Computed values

HSEsol run on rocksalt europium telluride finished: a = 6.542 Å; vs experiment: a = 6.6 Å (NaCl type, 298 K)
MS2 run on In3La (Pm-3m, no. 221) finished: a = 4.718 Å; vs experiment: a = 4.732 Å